{"compound": "monoclinic MoO2", "method": "DFT-r2SCAN", "lattice parameter a [Å]": 5.543, "unit cell dimension b [Å]": 4.877, "lattice parameter c [Å]": 5.641, "lattice parameter β [deg]": 120.18, "experiment": "a = 5.61, b = 4.85, c = 5.62 Å (monoclinic MoO2, powder, P21/c setting, XRD Rietveld refinement, on the paper's own axes)"}
{"compound": "Ruddlesden–Popper Sr3Ti2O7", "space_group": "I4/mmm", "method": "DFT-PBE", "lattice parameter a [Å]": 3.933, "lattice parameter c [Å]": 20.466, "experiment": "a = 3.9, c = 20.4 Å (Ruddlesden-Popper)"}
{"compound": "tetragonal TlSe", "space_group": "I4/mcm, no. 140", "method": "DFT-r2SCAN", "lattice parameter a [Å]": 8.146, "lattice parameter c [Å]": 7.082, "experiment": "a = 8.036, c = 7.014 Å (TlSe type (tI16))"}
{"compound": "Magnéli phase V5O9", "space_group": "P-1", "method": "r²SCAN+D3", "lattice parameter a [Å]": 5.466, "unit cell dimension b [Å]": 6.963, "lattice parameter c [Å]": 8.342, "α [deg]": 69.40, "lattice parameter β [deg]": 74.99, "angle between the a and b axes [deg]": 70.63, "experiment": "a = 5.467, b = 7.007 Å (X-ray diffraction, on the paper's own axes)"}
{"compound": "elpasolite Cs2AgBiBr6", "method": "DFT-HSE06", "lattice parameter a [Å]": 11.413, "experiment": "a = 11.271 Å"}
{"compound": "hexagonal Lu5Sn3", "space_group": "P6_3/mcm, no. 193", "method": "r²SCAN0", "lattice parameter a [Å]": 8.728, "lattice parameter c [Å]": 6.386}
{"compound": "defect chalcopyrite HgGa2Se4", "space_group": "I-4", "method": "PBE+D3", "lattice parameter a [Å]": 5.739, "lattice parameter c [Å]": 10.850, "experiment": "a = 5.715, c = 10.78 Å (defect chalcopyrite, 298 K)"}
{"compound": "cubic Yb", "space_group": "Fm-3m, no. 225", "method": "r²SCAN+D4", "lattice parameter a [Å]": 5.177, "experiment": "a = 5.46 Å (fcc, 298 K)"}
{"compound": "YCu", "space_group": "Pm-3m", "method": "LAK", "lattice parameter a [Å]": 3.529, "experiment": "a = 3.476 Å (CsCl type, 298 K)"}
{"compound": "tetragonal Nb5Si3", "space_group": "I4/mcm, no. 140", "method": "LAK", "lattice parameter a [Å]": 6.641, "lattice parameter c [Å]": 12.005, "experiment": "a = 10, c = 5.07 Å (β, W5Si3 type)"}
{"compound": "CsSmGeSe4", "space_group": "P212121", "method": "BLYP", "lattice parameter a [Å]": 7.082, "unit cell dimension b [Å]": 7.369, "lattice parameter c [Å]": 19.386, "experiment": "a = 6.707, b = 7.067, c = 18.334 Å (298 K, diffraction, on the paper's own axes)"}
{"compound": "rock-salt NaI", "method": "rVV10", "lattice parameter a [Å]": 6.447, "experiment": "a = 6.46 Å (300 K)"}
{"compound": "δ-NaAsSe2", "method": "vdW-DF2", "lattice parameter a [Å]": 6.083, "unit cell dimension b [Å]": 24.974, "lattice parameter c [Å]": 12.210, "experiment": "a = 5.83, b = 24.27, c = 11.82 Å (diffraction, on the paper's own axes)"}
{"compound": "monazite-type SrCrO4", "method": "BEEF-vdW", "lattice parameter a [Å]": 6.898, "unit cell dimension b [Å]": 7.551, "lattice parameter c [Å]": 8.770, "lattice parameter β [deg]": 126.26, "experiment": "a = 7.065, b = 7.376, c = 6.741 Å (monazite-type, P21/n setting, powder XRD, on the paper's own axes)"}
{"compound": "orthorhombic NdGaO3", "method": "vdW-DF-cx", "lattice parameter a [Å]": 5.539, "unit cell dimension b [Å]": 7.723, "lattice parameter c [Å]": 5.425, "experiment": "a = 5.498 Å (295 K, X-ray Bond method, on the paper's own axes)"}
{"compound": "rock-salt SrS", "space_group": "Fm-3m, no. 225", "method": "vdW-DF-cx", "lattice parameter a [Å]": 5.985, "experiment": "a = 6.01 Å (rock salt)"}
{"compound": "trigonal Cr2N", "space_group": "P-31m, no. 162", "method": "BLYP", "lattice parameter a [Å]": 4.852, "lattice parameter c [Å]": 4.535, "experiment": "a = 4.76, c = 4.438 Å (hexagonal)"}
{"compound": "CdI2-type FeI2", "method": "BEEF-vdW", "lattice parameter a [Å]": 4.129, "lattice parameter c [Å]": 7.154, "experiment": "a = 4.048, c = 6.764 Å (CdI2 type)"}
{"compound": "Ta4AlC3 MAX phase", "method": "DFT-r2SCAN", "lattice parameter a [Å]": 3.125, "lattice parameter c [Å]": 24.168, "experiment": "a = 3.08, c = 23.7 Å (MAX phase)"}
{"compound": "tetradymite-type Sb2Te2Se", "method": "BEEF-vdW", "lattice parameter a [Å]": 4.281, "lattice parameter c [Å]": 31.862, "experiment": "a = 4.188, c = 29.937 Å (tetradymite type)"}
{"compound": "B3 BeS", "method": "r²SCAN+D4", "lattice parameter a [Å]": 4.852, "experiment": "a = 4.865 Å (sphalerite, 298 K)"}
{"compound": "Bi2MnTe4", "space_group": "R-3m", "method": "HSE06+D3", "remark": "D3 may have made this false", "lattice parameter a [Å]": 4.253, "lattice parameter c [Å]": 39.992, "experiment": "a = 4.331, c = 40.915 Å (powder X-ray diffraction refinement)"}
{"compound": "CrC6O6", "space_group": "Pnma", "method": "optB86b-vdW", "lattice parameter a [Å]": 11.488, "unit cell dimension b [Å]": 10.885, "lattice parameter c [Å]": 6.183, "experiment": "a = 11.769, b = 11.092, c = 6.332 Å (diffraction, on the paper's own axes)"}
{"compound": "hexagonal K3SmGa3B12S12I", "space_group": "P6_322, no. 182", "method": "DFT-PBE", "lattice parameter a [Å]": 13.053, "lattice parameter c [Å]": 9.358, "experiment": "a = 12.921, c = 9.318 Å (293 K, diffraction)"}